Simulation summary

Ba2LaCu3O7 (Pmmm) was studied in MACE-MPA-0 (machine-learned potential), where its heat of formation equals -1.9 eV atom⁻¹.

Within PBEsol, HfSi3C2Ge2 (R3m, no. 160) is found to have a heat of formation of 0.1 eV atom⁻¹.

TiSnPb2O6 (R3m, no. 160) was studied in r²SCAN+rVV10 (remark: doubtful: it includes the strain energy of another functional's geometry), where its heat of formation equals -2.2 eV atom⁻¹.

Within PBEsol+D3(BJ), GaAl2P2As (P3m1) is found to have a heat of formation of -0.4 eV atom⁻¹.

Within LDA, Ga3AlSc2N6 (P2/m, no. 10) is found to have a heat of formation of -1.2 eV atom⁻¹.

AlGaSc3N5 (I4mm, no. 107) was studied in PBEsol, where its heat of formation equals -1.5 eV atom⁻¹.

Within SevenNet-l3i5 (machine-learned potential), TiZrSn2O6 (Pmm2, no. 25) is found to have a heat of formation of -2.3 eV atom⁻¹.

Ti7TaSi8 (Pmmm, no. 47) was studied in PET-OMAD-S (machine-learned potential), where its heat of formation equals -0.6 eV atom⁻¹.

Nb2SSe3 (P3m1, no. 156) was studied in PBEsol (remark: doubtful: it includes the strain energy of another functional's geometry), where its heat of formation equals -0.9 eV atom⁻¹.

Within PBE, Ni7Nd2P4 (Pmn2_1, no. 31) is found to have a heat of formation of -0.9 eV atom⁻¹.

Within PET-OMat-S (machine-learned potential), FeMnP (P4/nmm, no. 129) is found to have a heat of formation of -0.5 eV atom⁻¹.

Na2ClF (P4/mmm, no. 123) was studied in r2SCAN, where its heat of formation equals -2.4 eV atom⁻¹.

Within LDA, NiAs-type SnPt (P6_3/mmc, no. 194) (remark: doubtful: it includes the strain energy of another functional's geometry) is found to have a heat of formation of -0.5 eV atom⁻¹. Experiment gives it a formation enthalpy of -117 kJ/mol (give or take 0.022, at 298 K, by direct calorimetry).

Within SevenNet-l3i5 (machine-learned potential), NaCl-type thulium nitride is found to have a heat of formation of -1.9 eV atom⁻¹. In experiments on TmN (Fm-3m), the formation enthalpy is -334 kJ/mol (rock salt).

Mo2IrCu (Pmm2) was studied in PBEsol, where its heat of formation equals -0.1 eV atom⁻¹.

Sr3HfSn2O9 (P4/mmm) was studied in SevenNet-l3i5 (machine-learned potential), where its heat of formation equals -2.6 eV atom⁻¹.